Calculated properties

Compound & Symmetry & Case & Method & Mean atomic volume [Å3/atom] & expt. \\
\hline
RuFe & Pm-3m, #221 & - & DFT (PBE) & 13.0 & - \\
InGa₂N₃ & I-4m2, #119 & +2% biaxial strain in the (001) plane & DFT (r2SCAN) & 12.9 & - \\
Ga₃P₂As & P-4m2, #115 & - & DFT (PBEsol) & 20.9 & - \\
Ga₂NP & P3m1, #156 & - & MACE-MPA-0 (machine-learned potential) & 16.1 & - \\
VW₂TaO₈ & Cmm2, #35 & - & DFT (r2SCAN) & 11.0 & - \\
Ti₃Ni₃Al₂ & Pm, #6 & -1% biaxial strain in the (001) plane & SevenNet-0 (machine-learned potential) & 13.5 & - \\
face-centered cubic ruthenium & - & - & DFT-LDA & 13.2 & Ru (P63/mmc): volume 13.55 Å³/atom (diffraction) \\
NbZr3O8 & R-3m & at 7.5 GPa & SevenNet-0 (machine-learned potential) & 10.8 & - \\
TiCrAlC & P3m1, #156 & at 2 GPa & SevenNet-l3i5 (machine-learned potential) & 12.3 & - \\
ordered Ge₁.₅Si₁.₅N₄ & R3, #146 & +1.5% uniaxial strain along [0001] & MACE-MPA-0 (machine-learned potential) & 10.8 & - \\
PtNi₂TeO₆ & R3, #146 & - & MACE-MPA-0 (machine-learned potential) & 11.8 & - \\
Zn2SeTe & R3m & - & PET-MAD-S 1.6+D3(BJ) (machine-learned potential) & 25.1 & - \\
SnSi₂ & I4/mmm, #139 & - & PET-OMAD-S (machine-learned potential) & 18.8 & - \\
AsGa₂AlN₄ & P-42m, #111 & - & DFT (PBE) & 12.5 & - \\
TiWO₅ & Pmn2₁, #31 & at 10 GPa & DFT (r2SCAN) & 12.4 & - \\
Sr2CuTl2O6 & Cmce & - & MACE-MPA-0 (machine-learned potential) & 15.1 & - \\
Ru₂PtNiGe₄ & Pm, #6 & -0.8% biaxial strain in the (001) plane & MACE-MPA-0+D3(BJ) (machine-learned potential) & 14.6 & - \\
Sr₂NbGaO₆ & Fm-3m, #225 & - & DFT (PBE) & 12.7 & - \\
YSc₄GaN₆ & P4mm, #99 & -1% uniaxial strain along [001] & SevenNet-l3i5+D3(BJ) (machine-learned potential) & 11.6 & - \\
Pb2HfTiO6 & P4/mmm & at 1.5 GPa & SevenNet-0 (machine-learned potential) & 13.4 & - \\
LiNbS₃ & R3c, #161 & - & DFT (PBE) & 19.6 & - \\
Fe2SSe & P-6m2 & at 2 GPa & PET-OMAD-S (machine-learned potential) & 12.6 & - \\
Ge₂HfSiO₆ & I4mm, #107 & at 6 GPa & MACE-MPA-0 (machine-learned potential) & 11.3 & - \\
Sn₅C₃Ge₂ & P3m1, #156 & - & DFT (PBEsol) & 20.2 & - \\